First-principles data

compound, space group, functional, remark, volume [Å³/atom], lab value
Ca2AgC, #63, PET-MAD-S 1.6 (machine-learned potential), -, 22, -
Ta8V3Mo, #107, HISS, -, 17, -
HfP2O6F2, #164, SevenNet-0+D3(BJ) (machine-learned potential), -, 13, -
Cu2HgSiSeSTe2, #8, PET-MAD-S 1.6 (machine-learned potential), -, 25, -
HfAu4Hg, C2/m, DFT (r2SCAN), doubtful: it relaxed to a cell whose proportions differ from the given one's by over 8%, 19, -
TaMo5, #12, SOGGA, -, 16, -
AgInTe2, #160, PET-MAD-S 1.6 (machine-learned potential), -, 34, AgInTe2 (I-42d): volume = 33.02 Å³/atom (diffraction)
MgCd5Te6, #8, DFT (r2SCAN), -, 35, -
La3Ni4Ga2, C2/m, DFT (PBEsol), -, 19, volume = 19.89 Å³/atom (diffraction)
Zr2ZnC, Cmcm, PET-OMAD-S (machine-learned potential), -, 16, -
SrMgAl4, #191, PET-OMat-S (machine-learned potential), -, 23, -
Ba2SrCaTe4, #10, DFT (PBEsol), -, 38, -
IrNiSn4, #123, DFT (PBEsol), -, 21, -
hcp Ag, -, HSE03, -, 18, volume = 17.81 Å³/atom (diffraction)
TiPtNiZn, #119, SevenNet-0 (machine-learned potential), doubtful: it relaxed to a cell whose proportions differ from the given one's by over 8%, 14, -
Ga5AlN2As4, Cm, DFT (r2SCAN), -, 18, -